LDA (VWN) predicts that β-Sn [I41/amd] has a calculated band gap of 0.0 eV. As measured, it has a band gap of 0 eV (a metal, no gap). DFT (PBE) predicts that Li2 S4 Sc1 Ta1 [P2/m, no. 10] has a volume per atom of 17 Å3/atom. DFT (PBE) predicts that H3 Mg3 N1 [Pm-3m, no. 221] has a calculated width of the largest electronic gap close to EF of 3.367 eV and a calculated ε(lowest unoccupied) − ε(highest occupied) of 3.367 eV. DFT (PBE) predicts that the (11-20) Fe1 La2 O6 Sc1 surface [P-6m2, no. 187] (film 3.8 angstroms in thickness) (remark: not the ground state) has a maximum spin magnetic moment on a single atom of 2.306 μB. PBE0@PBE predicts that Hg1 S2 Zn1 [P3m1, no. 156] has a calculated width of the largest electronic gap close to EF of 2.314 eV and a calculated ε(lowest unoccupied) − ε(highest occupied) of 2.314 eV. DFT-LDA predicts that In2GaP2Sb [P3m1] has a calculated ε(lowest unoccupied) − ε(highest occupied) of 0.000 eV. MACE-MPA-0+D3(BJ) (machine-learned potential) predicts that Ga1 In4 P5 [Cm, no. 8] has a volume per atom of 25 Å3/atom. DFT (PBE) gives Cd2HgZnTe4 [I-4] a lattice parameter a of 6.518 Å and a unit-cell parameter c of 13.02 Å. optB88-vdW gives the (1 0 0) TiSi2-type titanium digermanide surface (film 6.3 angstroms in thickness) an E_vac − EF of 4.0 eV. DFT-LDA predicts that a C_N center in willemite-II silicon nitride (substituted fraction x = 1/16) (remark: doubtful) has a net spin magnetization integrated over the cell of 1 μB. DFT (PBE) predicts that scheelite-type zirconium germanate (remark: doubtful: it includes the strain energy of another functional's geometry) has a ΔHf of -2.5 eV/atom. PBEsol+D3(BJ) predicts that a neutral V_Al center (site 2 of 2) in Al2 As6 Ga1 In3 [P3m1, no. 156] (36-atom supercell, referenced to the pure elements) (remark: doubtful: it includes the strain energy of another functional's geometry) has a formation energy E_f of 3.1 eV. r2SCAN meta-GGA gives a (11-20) thin film of CrB₂ (chromium diboride) (thickness ≈ 7 Å, W substituted for the outermost Cr) a net magnetization of 0.4 μB/atom. DFT (PBE) gives Ge1 Hf4 O16 Si2 Sn1 [P-4m2, no. 115] a me* of 0.69 m_e. r2SCAN+rVV10 predicts that the (1 1 0) C1 N1 Ti1 Zr1 surface [P4/mmm, no. 123] (film 9.0 angstroms in thickness) has an E_vac − EF of 3.1 eV. DFT (PBEsol) gives a neutral Sr vacancy (site 1 of 2) in Sr3Nb2TiO9 [P-3m1] (30-atom cell, from the pure elements) a formation energy E_f of 3.1 eV. DFT (PBEsol) predicts that the (0 1 0) Hf1 Mo1 surface [Cmmm, no. 65] (film 14.7 angstroms in thickness) (remark: doubtful: it includes the strain energy of another functional's geometry) has a surface energy per unit area of 1.8 J m-2. RPBE gives a Hf_Y center in C4 K1 Y1 [C2/m, no. 12] (substituted fraction x = 1/6) (remark: doubtful: it includes the strain energy of another functional's geometry) a ΔE_sub of 1.3 eV. WC gives Cd1 Mg1 O6 Sn2 [R3, no. 146] (remark: doubtful: it includes the strain energy of another functional's geometry) an alloy formation enthalpy from the R-3 parent compounds CdSnO₃ and MgSnO₃ of 2.728 meV per atom. DFT (PBE) gives S7 Se1 Sn4 [R3m, no. 160] (remark: doubtful) a hole eff. mass (directional harmonic avg.) of 0.813 m_e. DFT (PBE) predicts that Co3 Pt1 Si4 [R3, no. 146] (remark: doubtful: it includes the strain energy of another functional's geometry) has a ΔHf of -0.5 eV/atom. DFT (PBEsol) predicts that As4 Ge3 [P-43m, no. 215] (remark: doubtful: the gap is so narrow that the bands may be crossed or inverted) has a calculated band gap of 0.1 eV. DFT-LDA predicts that the (110) surface of zinc-blende GaAs [F-43m] (12.2 Å film) has an E_vac − E_CBM of 4.3 eV. In experiments on the (110) surface of GaAs (F-43m), the electron affinity is 4.07 eV (single crystal, (110) face, photoelectric threshold minus gap). DFT (PBEsol) gives Cd substituting for Li in LiNbS3 [R-3] (1 in 6) a ΔE_sub of 1.4 eV.